Calculated properties

When Pb4SnS3Te2 in Imm2, orthorhombic is calculated with LDA, the volume is 27.8 Å³ per atom.
When SrO2 in Cmcm (+2.25% uniaxial strain along [001], other dimensions held) is calculated with r²SCAN (remark: without LO-TO splitting), the highest zone-center phonon is 887 cm⁻¹. As measured, unstrained SrO2 (I4/mmm) has a highest zone-centre phonon of 865 cm⁻¹ (powder, Raman).
When wurtzite BN (-1.2% uniaxial strain along [11-20]) is calculated with PBEsol, the volume is 5.8 Å³ per atom. In experiments on unstrained BN (F-43m), the volume is 5.91 Å³/atom (diffraction).
We ran HSEsol on Al4AsS3 in I4/mmm, tetragonal (+3.6% uniaxial strain along [001]) (remark: without LO-TO splitting) and found that its highest zone-center phonon is 318 cm⁻¹.
When Cd3Nb2O8 in C2/m, monoclinic is calculated with PBEsol, the formation energy is -1.93 eV per atom.
When Mg3BeS2Se2 in R3m, rhombohedral is calculated with PET-MAD-S 1.6 (machine-learned potential), the shear modulus (Hill average) is 18.65 GPa, the Young's modulus (Hill average) is 50.36 GPa, the elastic constant C11 is 78.44 GPa, the elastic constant C12 is 46.27 GPa, the elastic constant C13 is 35.08 GPa and the elastic constant C33 is 117.9 GPa.
We ran rVV10 on Pb2SO in Pmc2_1, orthorhombic and found that its mean distance from S to its 4 nearest neighbours is 2.883 Å.
We ran LDA on CsLiTeBrCl5 in P1 and found that its energy of mixing from CsLiTeCl6 and CsLiTeBr6 in the P312 structure is -2.650 meV/atom.
When Zr4RuCu in Cmmm, orthorhombic is calculated with MACE-MPA-0 (machine-learned potential) (remark: without LO-TO splitting), the highest zone-center phonon is 194 cm⁻¹.
We ran PET-OMat-S (machine-learned potential) on Pt2AgGa in P4/mmm, tetragonal and found that its shear modulus (Hill average) is 52.89 GPa, its Young's modulus (Hill average) is 142.6 GPa, its elastic constant C11 is 259.9 GPa, its elastic constant C12 is 92.03 GPa, its elastic constant C13 is 124.9 GPa and its elastic constant C33 is 204.0 GPa.
We ran SevenNet-0 (machine-learned potential) on ZnIn2O2Se2 in C2, monoclinic and found that its formation energy is -0.92 eV per atom.
When B27 TiSi is calculated with WC, the density of states within about 0.2 eV of the Fermi level is 0.309 states/eV per atom.
We ran MACE-MPA-0 (machine-learned potential) on Co2Zn2Ge in P-3m1 (-2.4% uniaxial strain along [11-20], other dimensions held) and found that its energy relative to the unstrained cell is 5.678 meV/atom and its uniaxial stress, positive in tension is -5.608 GPa.
We ran HSE06 on SrAg2Se2 in I4/mmm, tetragonal (on the lattice of SrAg2Te2) and found that its calculated band gap is 0.88 eV.
We ran PET-OMat-S (machine-learned potential) on LaNiZnGe in R3m and found that its lowest optical phonon at the zone centre (negative if imaginary) is 98.00 cm⁻¹.
When In5Ge in Cmmm, orthorhombic is calculated with PBEsol, the calculated band gap is 0.00 eV.